* thortveitite-type Ge₂In₂O₇: r2SCAN meta-GGA mean atomic volume 13.0 Å³ per atom [experimental value: volume = 12.73 Å³/atom (300 K, diffraction)]
* chalcopyrite As₂SnZn, uniaxially strained by -2.4% along [001]: vdW-DF2 calculated VBM–CBM gap 0.00 eV [experimental value: unstrained As2SnZn (I-42d): band gap = 0.7 eV (polycrystal, thermal gap from Arrhenius slope of high-temperature conductivity)]
* CsLiO₄Te (F4̄3m, #216): r2SCANh calculated VBM–CBM gap 4.59 eV
* O₄WZn (I4₁/a, #88): r2SCAN meta-GGA ω_max(Γ) of the simulation cell 899.6 cm^-1
* CLiY (F4̄3m, #216): GGA-PBEsol (remark: doubtful) static dielectric constant κ 18.9
* GaSiTi (Cmcm, #63): SevenNet-0 (machine-learned potential) frequency of the lowest Γ-point optical mode (negative values denote imaginary frequencies) 66.81 cm^-1
* BGa₃N₃P (P3m1, #156): PBEsol+D3 calculated VBM–CBM gap 0.46 eV
* Cu₂InSn₄ (R3̄m, #166): r2SCAN meta-GGA (remark: without LO-TO splitting) highest optical phonon frequency at Γ 151 cm^-1
* FePt₅ (Cmmm, #65): GGA-PBEsol N(E) within ~0.2 eV of EF 0.983 states/eV per atom, electron spin polarization in an energy window around EF -16.85 %, isotropic shear modulus μ (Hill approximation) 95.00 GPa, VRH-averaged elastic modulus E 254.9 GPa, maximum spin magnetic moment on a single atom 3.267 μB, Hill-averaged Poisson ratio 0.341
* LiSiZr (P6̄m2, #187): GGA-PBEsol E_form -0.48 eV per atom
* ordered LiIn₀.₅Ga₀.₅Te₂ (I4̄, #82), pressure: 8 GPa: DFT-LDA mean atomic volume 24.9 Å³ per atom
* BaSnS3 (R-3c): HSE06 hybrid DFT (remark: without LO-TO splitting) highest optical phonon frequency at Γ 352 cm^-1
* ordered Ba₀.₅Sr₀.₅Fe₂PAs (Amm2, #38): PET-OMat-S (machine-learned potential) transverse elastic wave velocity in the polycrystal 2.737 km s⁻¹, θD^el 343.3 K
* CdNiPbRh (F4̄3m, #216): MACE-MPA-0 (machine-learned potential) mean atomic volume 17.2 Å³ per atom
* KLiSe (Pnma, #62): r2SCAN+rVV10 mean atomic volume 23.3 Å³ per atom [experimental value: KLiSe (P4/nmm): volume = 24.62 Å³/atom (diffraction)]
* RhSn₂ (I4/mcm, #140), under biaxial strain of +2% in the (110) plane: r2SCAN meta-GGA frequency of the lowest Γ-point optical mode (negative values denote imaginary frequencies) 84.86 cm^-1
* Hf3S2Se2Te2 (P3m1): TM N(E) within ~0.2 eV of EF 0.210 states/eV per atom
* Se₆Si₃Sn₂ (C2, #5): HSE06 hybrid DFT calculated VBM–CBM gap 0.00 eV
* AgSiP (R3m): r2SCANh calculated VBM–CBM gap 1.50 eV
* BeSe₃TeZn₃ (R3m, #160): PET-MAD-S 1.6 (machine-learned potential) (remark: without LO-TO splitting) highest optical phonon frequency at Γ 486 cm^-1
* Ir₂MgTa (P4/mmm, #123): GGA-PBEsol E_form -0.53 eV per atom
* NbRhGe (F-43m), +0.5% uniaxial strain along [110]: r2SCAN meta-GGA D_calc 8.488 g/cm3, average nearest-neighbor distance ⟨dNN⟩ 2.571 angstrom, d_min(Ge–first shell) 2.572 angstrom, maximum first-shell Ge–neighbour separation r_max 2.577 angstrom, average Poisson strain -0.155 %
* Cr3Si-type Nb₃Sb, under biaxial strain of +1.2% in the (110) plane: r2SCAN meta-GGA bulk resistivity at room temperature 74.0 μΩ cm [experimental value: unstrained Nb3Sb (Pm-3n): resistivity = 70 μΩ cm (single crystal, 295 K, spot-welded leads)]
* AsGa₄NSb₂ (I4̄2m, #121): WC (remark: doubtful: it includes the strain energy of another functional's geometry) E_form -0.07 eV per atom
* COZr₂ (R3̄m, #166), pressure: 6 GPa: r2SCAN meta-GGA bulk resistivity at room temperature 15.6 μΩ cm
* NbSi₃Ti₂ (P6̄m2, #187): MACE-MPA-0 (machine-learned potential) isotropic shear modulus μ (Hill approximation) 29.20 GPa, VRH-averaged elastic modulus E 81.12 GPa, elastic constant C11 122.1 GPa, elastic constant C12 113.1 GPa, elastic constant C13 106.2 GPa, elastic constant C33 241.8 GPa
* Al₂GaN₃ (Imm2, #44): r2SCAN+D3(BJ) frequency of the lowest Γ-point optical mode (negative values denote imaginary frequencies) 220.6 cm^-1, ⟨ε∞⟩ 4.609, static refractive index n(0) averaged over directions 2.147 [experimental value: Al2GaN3 (alloy, P63mc): refractive index = 2.176 (film, in the basal plane, prism coupling at 632.8 nm)]
* Ca₂MgSi₃ (R3̄m, #166): PET-MAD-S 1.6 (machine-learned potential) K0 57 GPa
* AsBe₂CaP (I4mm, #107): HSE06 hybrid DFT mean atomic volume 16.5 Å³ per atom
* ordered Ga₀.₂Al₀.₈As (I4̄, #82): MACE-MPA-0 (machine-learned potential) frequency of the lowest Γ-point optical mode (negative values denote imaginary frequencies) 103.2 cm^-1
* AuBa₄Zn (P4/mmm, #123): HSE06 hybrid DFT elastic constant C33 26.31 GPa, elastic constant C44 7.68 GPa, Hill-averaged Poisson ratio 0.241, polycrystalline longitudinal elastic wave velocity vl 2.365 km s⁻¹, transverse elastic wave velocity in the polycrystal 1.381 km s⁻¹, θD^el 129.5 K
* SnCSi (Imm2), -1.2% biaxial strain in the (001) plane: DFT-LDA mean atomic volume 16.1 Å³ per atom